Simulation summary

Q: What does r2SCAN meta-GGA give for the point defect Cu_Mn× in tetragonal CuMn₂Rh₉ (No. 123) (calculated in a cell of 48 atoms)?
A: The mean outward relaxation of the nearest neighbours around the defect is -0.013 Å and the largest host-atom relaxation distance is 0.018 Å.

Task: estimate the rVV10 result for the point defect Na_Li in triclinic LiO₈ (No. 2) (substituted fraction x = 1/4).
Answer: ΔE_sub 0.36 eV

Q: What does rev-vdW-DF2 give for an ultrathin sheet of tetragonal BrFeO₃Sr₂ (No. 129) (2-layer slab)?
A: The DOS within ~0.2 eV of EF is 0.426 states/eV per atom, the spin polarisation of the electronic states near the Fermi level is -77.87 % and the highest spin moment of any atom is 3.415 μ_B.

Q: What does GGA-PBEsol give for the (100) surface of tetragonal BaBiSbZn (No. 139) (film thickness 6.8 Å)?
A: The average nearest-neighbour interatomic distance is 2.983 Å, the geometric slab thickness excluding atomic radii is 4.850 Å and the minimum atomic pair distance r_min is 2.628 Å.

Task: estimate the rVV10 result for a neutral Sn vacancy (site 5 of 5) in CdSn7O8 (Amm2) (32-atom cell).
Answer: calculated largest gap near EF 0.402 eV and calculated highest occupied to lowest unoccupied eigenvalue gap 0.000 eV

Task: estimate the HSE06 hybrid DFT result for a neutral C interstitial in YRu2GeC (Cmcm) (30-atom cell).
Answer: DOS within ~0.4 eV of EF 0.353 states/eV per atom

Q: What does HSE06 hybrid DFT give for the (112̄0) surface of hexagonal CaOSZn (No. 186) (film thickness 5.6 Å)?
A: The calculated Eg (direct) is 3.758 eV.
As measured, CaOSZn (P63mc) has an optical gap of 4.5 eV (the peak of the host exciton's band, not its onset, at 10 K, by luminescence excitation spectroscopy, on a powder).

Q: What does r2SCAN meta-GGA give for trigonal Co₉FeIn₂N₃ (No. 164)?
A: The D_calc is 8.722 g/cm3, the average nearest-neighbour interatomic distance is 2.047 Å, the unit-cell edge length a is 5.368 Å, the c-axis length is 6.545 Å, the mean bond length at the Fe site for 12-fold coordination is 2.640 Å and the mean bond length at the In site for 12-fold coordination is 2.701 Å.

Task: estimate the r2SCAN meta-GGA result for the point defect B_Si in chalcopyrite As₂SiZn (No. 122) (substituted fraction x = 1/8).
Answer: unit-cell edge length a 5.555 Å, c-axis length 10.86 Å, mean dopant-site bond length (CN = 4) 2.133 Å and ΔV/V (per-atom volumes) -2.529 %

Q: What does r2SCAN meta-GGA give for the (001) surface of orthorhombic Cu₄Ti (No. 62) (film thickness 19.2 Å)?
A: The calculated E_gap is 0.00 eV.

Task: estimate the WC result for a thin film exposing the (101) face of AuTa (parent-cubic {221} orientation, thickness of about 8 Å, with replacement of the outermost gold by mercury).
Answer: E_vac − EF 4.02 eV

Task: estimate the HSE06 hybrid DFT result for the point defect Alᵢ× in monoclinic AlAs₄Ga₆P₃ (No. 8) (calculated in a cell of 42 atoms) (remark: doubtful: a label or description may not fit the structure that was computed).
Answer: calculated largest gap near EF 1.391 eV and calculated highest occupied to lowest unoccupied eigenvalue gap 0.000 eV